Simulation summary

VPd7 (I4/mmm)
functional: PET-MAD-S 1.6 (machine-learned potential)
cell volume per atom: 14.6 Å^3/atom

V2MoC2 (Cmc21)
functional: PBEsol
cell volume per atom: 10.1 Å^3/atom

Hf3PbO (Cmcm, No. 63), biaxially strained by -3% in the (010) plane
functional: PET-OMAD-S (machine-learned potential)
cell volume per atom: 17.3 Å^3/atom

half-Heusler zirconium nickel stannide
functional: r2SCAN
cell volume per atom: 19.1 Å^3/atom
measured: volume = 19.04 Å³/atom (diffraction)